Calculated properties

* Rb₂Hg₃Br₈ (Cm, monoclinic): HSE theoretical min. direct gap 3.18 eV, theoretical band gap including spin-orbit coupling 3.07 eV
* Bi₂InNbO₇ (Pmna, orthorhombic): HSE theoretical min. direct gap 3.08 eV, density ρ 8.01 g/cm3 [experiment: Bi2InNbO7 (Fd-3m): band gap = 2.7 eV]
* Sc₆ReO₁₂ (R-3, rhombohedral): HSE theoretical min. direct gap 1.77 eV
* CdGeO₃ ilmenite (R-3, rhombohedral): HSE theoretical min. direct gap 3.54 eV, theoretical band gap including spin-orbit coupling 3.37 eV, density ρ 6.85 g/cm3, energy above the convex hull of competing phases 24 meV/atom [experiment: CdGeO3 (diopside type, C2/c): density = 5.7 g/cm³ (direct density measurement)]
* V2SiO5 (P-1): HSE theoretical min. direct gap 3.04 eV, density ρ 4.20 g/cm3, energy above the convex hull of competing phases 24 meV/atom
* RbB3O5 (P212121): HSE theoretical min. direct gap 7.34 eV
* MgHg₄Te₅ (I-4m2, tetragonal): HSE theoretical min. direct gap 0.49 eV
* BeIn₂Se₄ (I-42m, tetragonal): HSE theoretical min. direct gap 1.96 eV, theoretical band gap including spin-orbit coupling 1.81 eV
* LaBi₃Te₆ (C2/m, monoclinic): HSE theoretical min. direct gap 1.24 eV, theoretical band gap including spin-orbit coupling 0.49 eV
* IrSi₇O₁₆ (C2, monoclinic): HSE theoretical min. direct gap 3.44 eV
* SrTa₂O₆ (Pnma, orthorhombic): HSE theoretical min. direct gap 4.82 eV, theoretical band gap including spin-orbit coupling 4.81 eV, density ρ 7.63 g/cm3, energy above the convex hull of competing phases -28 meV/atom [experiment: band gap = 4.4 eV (orthorhombic), band gap = 4.4 eV (powder, diffuse-reflection absorption spectroscopy)]
* PtS₂ (P-3m1, trigonal): HSE06+D3 theoretical min. direct gap 1.42 eV, theoretical band gap including spin-orbit coupling 0.78 eV, density ρ 8.42 g/cm3, energy above the convex hull of competing phases -47 meV/atom [experiment: band gap = 0.95 eV, density = 7.66 g/cm³ (hexagonal, powder)]
* CaYO₂(O₂) (Cm, monoclinic): HSE theoretical min. direct gap 2.22 eV, theoretical band gap including spin-orbit coupling 2.04 eV
* CaInF₅ (C2/c, monoclinic): HSE theoretical min. direct gap 7.39 eV
* LiAlTe₂ (I-42d, tetragonal): HSE theoretical min. direct gap 3.12 eV, theoretical band gap including spin-orbit coupling 2.88 eV, density ρ 4.00 g/cm3, energy above the convex hull of competing phases -54 meV/atom
* cubic CdTe: HSE theoretical min. direct gap 1.51 eV, theoretical band gap including spin-orbit coupling 1.21 eV [experiment: band gap = 1.43 eV (zincblende, 298 K), band gap = 1.5 eV (sphalerite, at Γ)]
* Mg₂ScCr₃S₈ (R-3m, rhombohedral): HSE theoretical min. direct gap 2.89 eV
* Ba₄SrAu₂O₈ (I4/mmm, tetragonal): HSE theoretical min. direct gap 2.79 eV
* MnSiF6 (R-3): r2SCAN+U theoretical min. direct gap 5.75 eV
* ZnBeO₂ (Pna2₁, orthorhombic): HSE theoretical min. direct gap 4.78 eV, density ρ 4.90 g/cm3, energy above the convex hull of competing phases 35 meV/atom
* CsCuSe4 (P212121): HSE theoretical min. direct gap 2.05 eV, theoretical band gap including spin-orbit coupling 1.98 eV
* BaY₂O₄ (Pnma, orthorhombic): HSE theoretical min. direct gap 4.84 eV, theoretical band gap including spin-orbit coupling 4.84 eV
* CdSiN2 (Pna21): HSEsol theoretical min. direct gap 3.47 eV, density ρ 6.04 g/cm3, energy above the convex hull of competing phases 46 meV/atom
* ZnSnO₂ (C2/m, monoclinic): HSE theoretical min. direct gap 2.81 eV
* K₂ZnSe₂ (Ibam, orthorhombic): HSE theoretical min. direct gap 3.30 eV [experiment: band gap = 3.4 eV (powder, diffuse reflectance)]
* YRhO₃ (Pnma, orthorhombic): r²SCAN theoretical min. direct gap 1.20 eV
* Ba₂WO₅ (Pnma, orthorhombic): HSE theoretical min. direct gap 4.32 eV [experiment: band gap = 3.9 eV (powder, UV-vis diffuse reflectance)]
* CuScSe₂ (C2/m, monoclinic): HSE theoretical min. direct gap 1.60 eV, theoretical band gap including spin-orbit coupling 1.44 eV
* Ba3CaNb2O9 (P-3m1): HSE theoretical min. direct gap 4.45 eV, theoretical band gap including spin-orbit coupling 4.29 eV
* BaAg2SnS4 (I-42m): HSE theoretical min. direct gap 2.38 eV, theoretical band gap including spin-orbit coupling 1.30 eV, density ρ 4.92 g/cm3, energy above the convex hull of competing phases -44 meV/atom [experiment: BaAg2SnS4 (orthorhombic, I222): band gap = 1.88 eV (single crystal), density = 4.99 g/cm³ (single crystal, X-ray density)]
* Hg2ZnS3 (Cmc21): HSE theoretical min. direct gap 1.29 eV, theoretical band gap including spin-orbit coupling 1.29 eV
* Cs₄MnF₆ (R-3c, rhombohedral): r2SCANh theoretical min. direct gap 3.97 eV, theoretical band gap including spin-orbit coupling 3.97 eV, density ρ 4.65 g/cm3, energy above the convex hull of competing phases 19 meV/atom